First-principles data

Within DFT-r2SCAN, Cr substituting for Rh in MgRh2O4 [I41/amd] (1 in 8) is found to have a lattice parameter along the a axis of 6.027 Å, a unit-cell edge length c of 8.523 Å, a mean distance between the dopant and its 6 nearest neighbours of 2.009 Å and a per-atom volume change ΔV/V_0 of -0.995 %. trigonal InAl2P2As [P3m1, no. 156] was studied in DFT-r2SCAN, where its lattice parameter along the a axis equals 4.007 Å and its unit-cell edge length c equals 9.887 Å. Within r2SCAN+rVV10, rhombohedral GeSb2Se2Te2 [R3m, no. 160] is found to have a lattice parameter along the a axis of 4.125 Å and a unit-cell edge length c of 40.54 Å. Within DFT (LDA), LiMg2Ga [Fm-3m] is found to have a lattice parameter along the a axis of 6.513 Å. In experiments on LiMg2Ga (Fm-3m), a = 6.569 Å (diffraction). Substitutional Co on the Cu site in tetragonal Au3Cu [P4/mmm, no. 123] (on 1 of 8 sublattice sites) was studied in DFT-PBEsol, where its lattice parameter along the a axis equals 2.876 Å, its unit-cell edge length c equals 7.528 Å, its mean distance between the dopant and its 12 nearest neighbours equals 2.717 Å and its per-atom volume change ΔV/V_0 equals -0.043 %. GaAl6N7 [R3m] was studied in DFT-r2SCAN, where its lattice parameter along the a axis equals 3.102 Å and its unit-cell edge length c equals 53.20 Å. ZnSiN2 [P3m1] was studied in DFT-PBE, where its lattice parameter along the a axis equals 3.076 Å, its unit-cell edge length c equals 5.266 Å, its density equals 4.675 g cm⁻³, its avg. NN distance r_NN equals 1.795 Å and its shortest interatomic distance equals 1.664 Å. triclinic GeSi2 [P-1, no. 2] was studied in DFT-PBE, where its lattice parameter along the a axis equals 3.939 Å, its b lattice parameter equals 6.812 Å and its unit-cell edge length c equals 10.40 Å.